First-principles data

compound; symmetry; case; functional; remark; magnetization M [μB/atom]; experiment
La₂Mn₃Ir₃Ge₄ (lanthanum manganese iridium germanide); P2/m; (001) in-plane biaxial strain of +0.75%; PBEsol; -; 0.57; -
FeSi (iron silicide); F4̄3m; -; r²SCAN; -; 1.15; FeSi (phase not stated): saturation moment per atom 0.1 μB (5 K, disordered alloy, per Fe atom, magnetisation measurements)
WMo₂ReTe₈ (tungsten molybdenum rhenium telluride); -; free-standing 2D crystal; PBE; -; 0.07; -
VNbO₄ (vanadium niobium oxide); Cmmm; -; r²SCAN; -; 0.32; -
CdCl2-type NiCl₂; R3̄m; (0001) in-plane biaxial strain of -4.5%; PBE+D3(BJ); -; 0.67; -
Fe3CoPdNi; Amm2; -0.75% uniaxial strain along [001]; PBEsol; -; 1.73; -
Sr₂Co₆As₅ (strontium cobalt arsenide); I4/mmm; -; PBE; -; 0.04; -
RbMn₄VO₇ (rubidium manganese vanadium oxide); Cmc2₁; -; r²SCAN; -; 0.00; -
Mn-Fe-Pt-Co compound MnFePtCo₅; Pmmm; -; SCAN; -; 2.01; -
cubic perovskite SrCoO3; Pm-3m; -; LDA; -; 0.51; net moment 0.5 μB/atom (on a bulk sample)
RuBi₂FeO₆ (ruthenium bismuth iron oxide); C2/m; -; PBEsol; -; 0.45; -
Sr₂ScReO₆ (strontium scandium rhenium oxide); Fm3̄m; (001) in-plane biaxial strain of +1.5%; PBEsol; doubtful; 0.07; -